Computed values

Hg₃MgS₄ (R3m, No. 160); LDA; mean atomic volume 24.1 Å³/atom
BiPd₄InSb₂ (P1, No. 1); PBEsol; N(E) within ~0.4 eV of E_F 0.451 states/eV per atom; energy difference ΔE with respect to the Imm2 ordered configuration -8.630 meV/atom
Ge₂H₂Cl₄ (P2₁/c, No. 14); G0W0+BSE; E_b (lowest direct exciton) 1.545 eV; optical gap (lowest bright exciton) 5.475 eV; index of refraction n at a wavelength of 589 nm accounting for electron-hole attraction 1.801
Nb₂Se₅ (Pmmn, No. 59); LDA (remark: doubtful: it includes the strain energy of another functional's geometry); E_f -0.35 eV/atom
Ag7Cu (Cmmm); PET-MAD-S 1.6 (machine-learned potential); lowest zone-center optical phonon frequency (negative if imaginary) 63.09 cm⁻¹
AlOsO₄ (P2₁/c, No. 14); BEEF-vdW; N(E) within ~0.4 eV of E_F 0.499 states/eV per atom; spin polarization near the Fermi level -25.92 %; maximum local spin moment 0.584 μB
TaTiW2Co8 (P3m1); BEEF-vdW; N(E) within ~0.4 eV of E_F 1.585 states/eV per atom
InGa3BAs5 (R3m); HSE03; calculated band gap 0.00 eV
GeCO₄ (I-4, No. 82); optB88-vdW; bulk elastic modulus 65 GPa
RhNiF₆ (R-3, No. 148); LDA; magnetic moment 0.37 μB per atom
SnGeTe2 (R-3m); WC (remark: doubtful: it includes the strain energy of another functional's geometry); E_f -0.18 eV/atom
Zn₃Cd₃Se₅Te (P3m1, No. 156); PET-MAD-S 1.6 (machine-learned potential); bulk elastic modulus 51 GPa
Al₆Pt₅ (Immm, No. 71); TM; E_f -0.86 eV/atom
AuCs₃Ge₄ (Pmmn, No. 59), (001) in-plane biaxial strain of -1.2%; r2SCAN; CBM effective mass 0.69 m₀
Sn2SSe3 (P3m1), on the lattice of Mo2SSe3; HSE12; calculated band gap 0.00 eV
scheelite-type calcium molybdate; HSE06; calculated minimum vertical band gap 5.049 eV; vs lab value: band gap 3.87 eV (powder, optical band gap)
UCsO₃Br (P2₁/m, No. 11), uniaxial [010] strain of +3%; LDA+SOC; calculated minimum vertical band gap 1.385 eV
Ti₄CuMg₃N₈ (P1, No. 1), fixed Mg₃CdTi₄N₈ cell; r2SCAN; calculated band gap 0.00 eV
Ni₂Fe₃Y (P6/mmm, No. 191); PBEsol+SOC; N(E) within ~0.2 eV of E_F 1.094 states/eV per atom; maximum local spin moment 2.202 μB; magnitude of the largest atomic orbital magnetic moment 0.060 μB
Pb2MnWO6 (C2/m), spins parallel; BEEF-vdW; magnetic moment 0.50 μB per atom
Ti6In2O (Fm-3m); HSE06; calculated minimum vertical band gap 0.482 eV
Ta4NbMo5 (P4/mmm); r2SCAN; E_f -0.18 eV/atom
C₃H₃N₇O₃ (P-1, No. 2), (100) in-plane biaxial strain of -0.8%; HSE06+D3; calculated band gap 4.41 eV
Cu₂SrSi₂ (I4/mmm, No. 139), 16 GPa; PBEsol; unit-cell parameter a 3.961 Å; lattice parameter c 9.472 Å; theoretical density 6.052 g/cm3; average nearest-neighbor distance 2.461 Å; mean distance d_avg of the 16 nearest atoms from the Sr site 3.060 Å